DFT results

DFT-LDA gives a freestanding sheet of rhombohedral indium monoselenide (1 monolayer) an electron affinity of 4.67 eV. As measured, InSe (layered, R3m) has an electron affinity of 4.45 eV (few layers).
r2SCAN meta-GGA gives the (100) ScAsTe surface (No. 129) (t_film = 3.9 Å) an electron affinity of 4.93 eV.